{"formula": "ThSi", "sg": "P63/mmc, No. 194", "case": "started as NiAs type", "xc": "PBEsol", "volume [Å³ per atom]": 27, "lab value": "ThSi (Pnma): volume = 24.08 Å³/atom (diffraction)"}
{"formula": "Ag3AsSe3", "sg": "R3c, No. 161", "case": "-3% biaxial strain in the (0001) plane", "xc": "HSE06@PBE", "computed VBM–CBM gap [eV]": 1.3}
{"formula": "In4GaAlAs6", "sg": "P3m1, No. 156", "case": "+0.8% biaxial strain in the (0001) plane", "xc": "HSE06", "computed VBM–CBM gap [eV]": 0.7}
{"formula": "Mg4ZnO5", "sg": "C2/m", "xc": "PBE", "bulk elastic modulus [GPa]": 154}